Formula & Symmetry & System & Functional & Formation energy per atom [eV/atom] & observed \\
\hline
MnNa2P & P4/nmm, tetragonal & - & DFT (r2SCAN) & -0.49 & - \\
Ni3Ta & P6_3/mmc, hexagonal & - & DFT (r2SCAN) & -0.32 & - \\
CuZnBS3 & Cc & - & HSEsol & -0.64 & - \\
BrF5 & Cmc2_1, orthorhombic & - & r2SCAN+rVV10 & -1.03 & - \\
HfNb3C2Te4 & P-3m1 & - & DFT-PBE & -0.57 & - \\
KIr2Ge2 & I4/mmm & - & DFT (r2SCAN) & -0.36 & - \\
Pt4Cu3CaO12 & Im-3, cubic & - & DFT-PBE & -0.73 & - \\
KCr2O4 & P21/m & - & r2SCAN+U & -2.19 & - \\
RbCoO2 & Pca21 & - & PBE+U & -1.35 & - \\
Hg3Te2I2 & I2_13, cubic & - & r2SCAN+rVV10 & -0.29 & - \\
pyrite-type MgTe2 & - & - & DFT-PBE & -0.58 & - \\
MoCl2 & C2/m, monoclinic & - & r2SCAN+D4 & -1.09 & MoCl2 (Cmce): formation enthalpy = -285 kJ/mol \\
PdCsF5 & P-1, triclinic & spin polarisation off & r2SCAN+rVV10 & -2.06 & - \\
Li2NiCoO4 & P-1 & - & DFT (r2SCAN) & -1.58 & - \\
Pb2Mn3H2P4O16 & P2_1/c, monoclinic & - & DFT (r2SCAN) & -2.11 & - \\
PdRu3 & P6_3/mmc, hexagonal & - & DFT (r2SCAN) & 0.07 & - \\
O & I4/mmm, tetragonal & - & r2SCAN+D4 & -0.07 & - \\
W5Na2O15 & I4mm, tetragonal & spin polarisation off & DFT (r2SCAN) & -2.24 & - \\
CdRbBr3 & Pnma, orthorhombic & - & HSEsol & -1.39 & formation enthalpy = -727 kJ/mol, or -1.507 eV per atom (by solution calorimetry) \\
Fe4BaRbP4 & P4/mmm, tetragonal & - & DFT (r2SCAN) & -0.63 & - \\
WHf2B6 & R-3m, rhombohedral & - & DFT-PBE & -0.70 & - \\
Rh5Y2B2 & Pbam, orthorhombic & - & DFT (r2SCAN) & -0.81 & - \\
BeIrLu & P6_3/mmc, hexagonal & - & DFT-PBEsol & -0.63 & - \\
V2O5 & C2/m, monoclinic & - & r2SCAN+rVV10 & -2.42 & V2O5 (Pmmn): formation enthalpy = -373 kcal/mol, or -2.31 eV/atom (298 K) \\